[DFT-PBE] WTiO5 (space group Pmc21), (001) in-plane biaxial strain of +1% (remark: doubtful): CBM effective mass = 1.41 m₀
[SevenNet-l3i5 (machine-learned potential)] CuNiCo (space group Imm2), (100) in-plane biaxial strain of +1.5%: volume per atom = 11.1 Å³ per atom
[DFT-PBE] Fe2MnGe (space group R-3m) (remark: doubtful): net spin moment = 0.00 μB per atom [measured: Fe2MnGe (hexagonal DO19, P63/mmc): saturation moment per atom = 1.255 μB (5 K, vibrating sample magnetometry)]
[WC] CuPt (space group Amm2): electronic DOS in a window of about ±0.2 eV centered on the Fermi energy = 0.827 states/eV per atom, average Fermi velocity = 4.513 10⁵ m/s
[DFT (LDA)] fcc Ir (space group Fm-3m): electronic DOS in a window of about ±0.2 eV centered on the Fermi energy = 0.938 states/eV per atom, average Fermi velocity = 7.786 10⁵ m/s
[DFT-HSE06] rocksalt NaH: calculated direct band gap = 5.778 eV
[PW91] fluorite CaF2 (remark: without LO-TO splitting): highest-frequency Γ mode without LO–TO splitting = 307 1/cm [measured: highest zone-centre phonon = 323 cm⁻¹ (fluorite, single crystal, 300 K, Raman spectroscopy)]
[rVV10] Ni2CoSi6 (space group P-3m1), strained +4.5% in shear between [1-100] and [0001]: electronic DOS in a window of about ±0.2 eV centered on the Fermi energy = 0.225 states/eV per atom
[rigid-ion Morse (force field)] Ti2CaBaO6 (space group Fm-3m): lowest optical phonon frequency at Γ (imaginary shown as negative) = 45.30 1/cm
[DFT-PBEsol] Fe3Co5 (space group Pmm2) (remark: doubtful): unit cell dimension a = 2.438 angstrom, cell parameter along the b axis = 7.847 angstrom, c-axis lattice parameter = 4.225 angstrom, volumetric mass density = 9.498 g cm⁻³, mean distance to the closest neighbouring atom = 2.404 angstrom, minimum distance from Co to its nearest neighbors = 2.393 angstrom
[RPBE] B2 CaCd (space group Pm-3m): volume per atom = 29.5 Å³ per atom
[r2SCAN+D3(BJ)] ZrTiS4 (space group P-3m1), (0001) in-plane biaxial strain of +2.4%: (0001) out-of-plane strain = -1.118 %
[MACE-MPA-0 (machine-learned potential)] Cd2Be2S3Te (space group P3m1): volume per atom = 21.6 Å³ per atom
[WC] TiSiC2 (space group P63mc): calculated band-gap energy = 1.14 eV
[Stillinger-Weber (force field)] MoSSe, sheet, -3% biaxial strain in its plane (remark: without LO-TO splitting): highest-frequency Γ mode without LO–TO splitting = 479 1/cm
[DFT-PBEsol] InLaN2 (space group P4/mmm), at 12 gigapascals: volume per atom = 14.6 Å³ per atom
[DFT-PBE] Ca3SSe2 (space group P-6m2), P-6m2 order with 25% unlike pairs: volume per atom = 25.7 Å³ per atom
[DFT-PBE] AlSc2N3 (space group Immm), in the Sc2GaN3 lattice (remark: without LO-TO splitting): highest-frequency Γ mode without LO–TO splitting = 579 1/cm
[DFT (LDA)] HgCd4Te5 (space group Imm2): directionally averaged hole effective mass (harmonic mean) = 0.086 m₀
[DFT-r2SCAN] cubic RuSrO3 (remark: not the ground state; doubtful): net spin moment = 0.44 μB per atom [measured: RuSrO3 (Pnma): net moment = 0.324 μB/atom (roughly, extrapolated to 0 K, by SQUID magnetometry, on a single crystal)]
[CHGNet 0.3.0 (machine-learned potential)] GaCuS2 (space group P4/mmm): volume per atom = 16.5 Å³ per atom [measured: GaCuS2 (I-42d): volume = 18.75 Å³/atom (diffraction)]
[SCAN] SiGe (space group P-6m2), at 1 gigapascals: calculated direct band gap = 0.557 eV
[DFT-PBE] Na4AgCl5 (space group Immm), -1.5% uniaxial strain along [010]: E_strained − E_unstrained = 0.858 meV atom⁻¹, uniaxial tensile stress (negative in compression) = -0.688 GPa
[DFT-HSE06] Sc3In2GaSe6Te3, sheet (remark: doubtful: the step to a band edge, which was taken from another method's bands, may not hold here): electron affinity = 5.18 eV